Simulation summary

A sheet of B2CTe [R3m] (4 layers) was studied in rev-vdW-DF2, where its near-Fermi-level density of states (DOS, window half-width ≈ 0.2 eV) equals 0.228 states/eV per atom. cubic SrTiO3 [Pm-3m] was studied in rigid-ion Morse (force field), where its GH equals 96.35 GPa, its aggregate Young's modulus Y (VRH) equals 242.9 GPa, its elastic modulus C11 equals 255.2 GPa, its elastic modulus C12 equals 126.0 GPa and its elastic modulus C44 equals 125.9 GPa. Experimentally, it has a shear modulus of 117 GPa (cubic perovskite), a Young's modulus of 285 GPa, a C11 of 315.6 GPa (single crystal, 300 K), a C12 of 102.5 GPa (cubic, single crystal) and a C44 of 120.8 GPa (cubic perovskite, single crystal, 295 K, resonant ultrasound spectroscopy). Within PET-OMat-S (machine-learned potential), a N dopant on a S site in Zn6SSe5 [P3m1] (1 out of 4) is found to have a substitution energy E_sub of 2.62 eV. A neutral Mo antisite on the W site in a sheet of WMo2S6 (36 atoms per supercell) was studied in r2SCAN+D3(BJ), where its EA equals 4.36 eV. InGaAsSb (11-20) [R3m] (t_film = 6.6 Å) was studied in DFT-r2SCAN, where its specific surface energy equals 0.45 J/m^2. The (100) surface of ZrLiSiAs [P4/nmm] (3.6 Å film) was studied in MACE-MPA-0 (machine-learned potential), where its specific surface energy equals 1.24 J/m^2. Within DFT-PBEsol, a Mn dopant on an In site in InN [F-43m] (1 out of 16) is found to have a M_tot per cell of 3.928 μ_B and a maximum spin magnetic moment on a single atom of 3.167 μ_B. TlInBi2F8 [Cm] was studied in DFT-PBEsol, where its electron band mass equals 0.83 m_e. Within DFT-PBEsol, a sheet of InGaS2 is found to have an a-axis lattice constant of 3.702 Å, a cell parameter along the b axis of 6.410 Å, an average nearest-neighbour interatomic distance of 2.433 Å, a thickness t measured between outermost atomic centres of 4.925 Å and a mean S–neighbor distance (3 nearest neighbors) of 2.433 Å. Within DFT-PBE, ZrMoN2 [P-6] is found to have an a-axis lattice constant of 5.264 Å and a c lattice constant of 5.874 Å. alpha-GeTe was studied in PBE0@PBE, where its calculated band gap equals 1.36 eV. Experiment gives GeTe (R3m) a band gap of 0.6 eV (distorted rock salt). Rb2SBr3I3 [R3m] was studied in DFT-r2SCAN, where its mh* (harmonic average over directions) equals 0.900 m_e. Within SevenNet-0 (machine-learned potential), CsKZnS2O6 [R3m] is found to have a ΔHf of -1.56 eV atom⁻¹. Within r2SCAN+rVV10, PtNiSi (11-20) [P3m1] (t_film = 5.8 Å) is found to have a work function of 5.01 eV. C54 TiSi2 (001) (t_film = 8.5 Å) was studied in DFT-PBEsol, where its near-Fermi-level density of states (DOS, window half-width ≈ 0.2 eV) equals 0.740 states/eV per atom. Ta3CP2 [R32] was studied in DFT-PBEsol, where its ΔHf equals -0.59 eV atom⁻¹. Within DFT-PBEsol, the (010) surface of PdNiSi2 [Pmn21] (5.4 Å film) is found to have a work function of 4.98 eV. Within HSE06@PBE, a neutral S vacancy in MgPb2SSe2 [P-3m1] (24-atom cell) is found to have a calculated largest Eg near the Fermi energy of 0.908 eV and a calculated E_gap (HOMO-LUMO) of 0.908 eV. Zr2N [P42/mnm] was studied in DFT-PBEsol, where its mean atomic volume equals 15.7 Å3/atom. CdSnS2 [R3m] was studied in PBE+D3, where its mh* (harmonic average over directions) equals 0.420 m_e. The (110) surface of NbAs [I41md] (3.6 Å film) was studied in PET-OMat-S (machine-learned potential), where its specific surface energy equals 1.64 J/m^2. Within optB86b-vdW, Ca2N (11-20) [R-3m] (t_film = 8.9 Å) (remark: doubtful: it includes the strain energy of another functional's geometry) is found to have a specific surface energy of 0.97 J/m^2. Within PET-OMat-S (machine-learned potential), ordered Ga0.5Al0.5P [P-4m2] is found to have a bulk modulus B of 78 GPa. ordered ScAl0.5Ga1.5 [R-3m] was studied in DFT-PBEsol, where its ΔHf equals -0.57 eV atom⁻¹. A sheet of CdTeMoO6 [P-421m] (1 layer) was studied in WC, where its EA equals 4.95 eV. Within DFT-PBEsol, AlGa2As3 [Cmc21] is found to have a ΔHf of -0.34 eV atom⁻¹. Within DFT (LDA), AgCu2Sn (11-20) [P-6m2] (t_film = 4.1 Å) is found to have a specific surface energy of 1.07 J/m^2. Within DFT-PBEsol, zinc-blende GaBi (110) (t_film = 11.2 Å) is found to have a specific surface energy of 0.43 J/m^2. Y2ScGaAl2N6 [C2] was studied in optB88-vdW, where its mh* (harmonic average over directions) equals 0.422 m_e. A Pb dopant on a Li site (3-fold site) in Li2HfWO6 [R3] (1 out of 8) was studied in TPSS (remark: doubtful), where its M_tot per cell equals 0.012 μ_B and its maximum spin magnetic moment on a single atom equals 0.003 μ_B. rock-salt LaAs (001) (t_film = 9.3 Å) was studied in PBE+SOC, where its EA equals 3.57 eV. Within PBE0@PBE, Ruddlesden-Popper Ba2PbO4 (001) (t_film = 19.9 Å) is found to have an EA of 2.33 eV.